Computed values

We ran N12 on LaIrAl3 in I4mm, tetragonal (on the lattice of LaIrGa3) and found that its lowest Γ-point phonon frequency excluding acoustic modes (imaginary reported as negative) is 69.76 cm-1.
When La2Mn2O3Se2 in I4/mmm, tetragonal is calculated with optB86b-vdW, the largest local spin magnetic moment μ_spin is 4.117 μB. In experiments on it, the ordered moment is 4.223 μB (for Mn, 12 K, time-of-flight neutron powder diffraction).
We ran DFT-r2SCAN on K3Na3SbAs2H3 in R3, rhombohedral and found that its ε_s is 12.3.
We ran DFT-r2SCAN on CuSiAsTe in R3m, rhombohedral and found that its mass per unit volume is 5.213 g/cm3, its nearest-neighbor distance averaged over all atoms is 2.420 Å, its lattice constant a is 4.037 Å, its lattice parameter c is 19.91 Å and its mean distance d_avg of the 4 nearest atoms from the Te site is 2.494 Å.
We ran DFT-HSE06 on MgCdSTe in Pmm2, orthorhombic (-3% biaxial strain in the (001) plane) and found that its theoretical lowest direct band-gap energy E_dir is 1.826 eV.
We ran r²SCAN+SOC on CaLaAgCu in F-43m and found that its density of states within about 0.2 eV of the Fermi energy is 0.723 states/eV per atom and its average Fermi velocity is 4.440 10⁵ m/s.
When HfSn2SiO8 in Cmm2, orthorhombic is calculated with DFT-PBEsol, the reciprocal of the direction-averaged inverse hole effective mass is 1.647 m0, the Hill-averaged shear modulus G_H is 110.9 GPa, the E_VRH is 285.1 GPa, the Poisson's ratio (Voigt–Reuss–Hill average) is 0.285 and the isotropic aggregate V_P is 7.189 km/s.
We ran DFT-PBEsol on KNa2Bi in Fm-3m, cubic and found that its heat of formation is -0.40 eV/atom.
When ordered ZrW0.5Mo0.5 in P4mm, tetragonal is calculated with DFT (LDA), the density of states within about 0.2 eV of the Fermi energy is 0.932 states/eV per atom.
When AlGa2PAs2 in I-4m2, tetragonal (+1% uniaxial strain along [100]) is calculated with SevenNet-l3i5 (machine-learned potential), the total energy per atom referenced to zero strain is 0.634 meV/atom and the σ (uniaxial, tension positive) is 0.903 GPa.
When TiRu2Ge in P4/mmm is calculated with DFT-r2SCAN, the cell volume per atom is 13.8 A^3/atom.
When ordered BeSe0.5Te0.5 in I-42d, tetragonal is calculated with DFT-r2SCAN, the cell volume per atom is 19.8 A^3/atom.